{"compound": "Ba4SrAu", "space_group": "P21/m", "system": "(010) face, 16.7 Å thick film", "method": "HISS", "remark": "doubtful: it includes the strain energy of another functional's geometry", "γ_surf [J m⁻²]": 0.29}
{"compound": "Sr2CaP4", "space_group": "Fdd2", "method": "MACE-MPA-0 (machine-learned potential)", "lowest optical phonon frequency at Γ (imaginary shown as negative) [1/cm]": 59.84}
{"compound": "BaSeAsPO8", "space_group": "Cm", "method": "BLYP+D3", "remark": "doubtful: the cell and its end members may not have kept one structure", "mixing enthalpy with respect to C2/m BaSeP2O8 and C2/m BaSeAs2O8 [meV/atom]": 3.321}
{"compound": "Ga3Al3Sb2PAs3", "space_group": "Cm", "system": "(010) face, 6.1 Å thick film", "method": "HSE06 hybrid DFT", "calculated band gap E_g [eV]": 0.94}
{"compound": "Ti8C5", "space_group": "R-3m", "system": "point defect Ir_Ti (3-fold site), 1 in every 16 substituted", "method": "r2SCAN meta-GGA", "energy of substitution [eV]": 0.92}
{"compound": "La4Zn4SiGe3", "space_group": "Imm2", "method": "PET-OMAD-S (machine-learned potential)", "modulus of rigidity (Hill average) [GPa]": 46.89, "isotropic Young's modulus in the Voigt–Reuss–Hill (VRH) scheme [GPa]": 115.8, "highest phonon frequency at q = 0 for the cell used in the calculation [1/cm]": 323.7, "mixing enthalpy with respect to P63/mmc LaZnSi and P63/mmc LaZnGe [meV/atom]": -1.254, "ν_VRH": 0.235, "polycrystalline longitudinal elastic wave velocity v_l [km/s]": 4.520}
{"compound": "CdGeTeO6", "space_group": "P312", "system": "(11-20) surface, 10.1 Å film", "method": "DFT (PBEsol)", "calculated band gap E_g [eV]": 0.88}
{"compound": "HfNbCSn", "space_group": "P63mc", "system": "(10-10) face, 8.4 Å thick film", "method": "DFT (PBEsol)", "vacuum work function [eV]": 3.83}
{"compound": "VCo2Si3", "space_group": "R3m", "system": "point defect Pt_Co (next to 7 Si and 1 V), 1 in every 8 substituted", "method": "MS1", "electronic density of states near the Fermi level (within about 0.4 eV) [states/eV per atom]": 0.326}
{"compound": "Nb2GaC MAX phase", "system": "point defect Mo_Nb, 1 in every 16 substituted", "method": "BEEF-vdW", "electronic density of states near the Fermi level (within about 0.4 eV) [states/eV per atom]": 0.421}
{"compound": "A-type Gd2O3", "system": "point defect S_O (4-fold site), 1 in every 18 substituted", "method": "DFT (PBEsol)", "a-axis lattice constant [Å]": 3.772, "cell length c [Å]": 5.858, "average of the 4 shortest interatomic distances from the doping site [Å]": 2.574, "relative change in mean atomic volume [%]": 4.243}
{"compound": "Rh2O3", "space_group": "Pbcn", "system": "(100) face, 10.8 Å thick film", "method": "r2SCAN+SOC", "ionisation energy [eV]": 4.71}
{"compound": "Sc5RuPd4", "space_group": "P4/mmm", "system": "(110) face, 6.9 Å thick film", "method": "DFT (PBEsol)", "remark": "doubtful", "electronic density of states near the Fermi level (within about 0.2 eV) [states/eV per atom]": 0.762}
{"compound": "cristobalite-type GeO2", "space_group": "P41212", "system": "(100) face, 5.0 Å thick film", "method": "PBEsol+D3(BJ)", "calculated band gap E_g [eV]": 3.76, "observed": "bulk GeO2 (rutile, P42/mnm): band gap = 4.68 eV (10 K, optical absorption)"}
{"compound": "LuCuSi", "space_group": "P63/mmc", "system": "(11-20) face, 6.1 Å thick film", "method": "optB88-vdW", "remark": "doubtful: it includes the strain energy of another functional's geometry", "γ_surf [J m⁻²]": 1.81}
{"compound": "Ag2O3", "space_group": "Fdd2", "system": "point defect Bi_Ag, 1 in every 12 substituted", "method": "DFT-LDA", "remark": "doubtful: it includes the strain energy of another functional's geometry", "energy of substitution [eV]": -2.58}